DFT results

Crystal	Space group	Case	expt.	Theory	Calculated E$_{gap}$ [eV]
cubic lead(II) titanate	-	Pmmm initial structure	-	DFT-PBE	1.51
TiSn$_2$PtSe$_8$	C2/m	fixed ZrSn$_2$PtSe$_8$ cell	-	DFT-PBEsol	0.00
μ-Nb$_6$Fe$_7$	-	+2% isotropic strain within the (0001) plane	-	DFT-PBEsol	0.00
Mg$_5$ZnO$_6$	Cmmm	-0.5% isotropic strain within the (001) plane	-	DFT (LDA)	2.85
CoPbH$_3$	Cmcm	(010) in-plane biaxial strain of +2.4%, no out-of-plane cell relaxation	-	DFT (LDA)	0.00
SnGeSi$_4$N$_8$	Pm	(001) in-plane biaxial strain of -3%, no out-of-plane cell relaxation	-	GFN1-xTB (tight binding)	1.93
ZrNbGe$_4$	F222	-	-	DFT-r2SCAN	0.00
indium(II) selenide (InSe)	-	sheet	-	DFT (LDA)	1.65
KNaO	F$\bar{4}$3m	-	-	PW91	1.73
ZnCu2O3	P4/nmm	-	-	vdW-DF2	0.00
wurtzite BeO	P63mc	+2.4% biaxial strain in the (0001) plane	unstrained BeO (P63mc): band gap 10.4 eV	DFT-r2SCAN	7.68
Ca$_2$In$_2$O$_5$	Ima2	-	-	DFT-PBEsol	1.02
CaIn2Si2	P4mm	+2% biaxial strain in the (001) plane	-	rSCAN	0.00
dicalcium germanate (Ca$_2$GeO$_4$)	P$\bar{3}$m1	-	-	HSE03	5.11
AgCu7O4	C2/m	+1.5% biaxial strain in the (001) plane	-	DFT-PBEsol	0.50
GaAlAsSb	R3m	-	-	DFT-PBE	0.27
cubic K2SnBr6	Fm-3m	-	-	DFT-PBEsol	1.04
SnSb$_2$P$_2$I$_2$	R3m	-	-	DFT (LDA)	0.00
MgZnO$_2$	P$\bar{4}$m2	-	Mg0.5Zn0.5O (alloy): band gap 4.5 eV (film, metastable solid solution)	GW (G0W0 from PBE)	3.87
indium monophosphide (InP)	R$\bar{3}$m	-	InP (phase not stated): band gap 1.35 eV (direct, unstrained)	HSE06@PBE	1.12
Ba$_2$BiNbO$_6$	P4/mmm	fixed Sr$_2$BiNbO$_6$ cell	Ba2BiNbO6 (double perovskite, R-3): band gap 2.8 eV (film, 300 K, UV-vis-NIR absorption)	WC	0.00
Ti2P4S	P-6m2	-	-	DFT (LDA)	0.00
Cs2CuInBr6	I4/mmm	+1.5% biaxial strain in the (110) plane, other dimensions held	-	DFT-PBE	0.71
Al$_2$GaP$_3$	Imm2	-	-	HSE06@PBE	2.29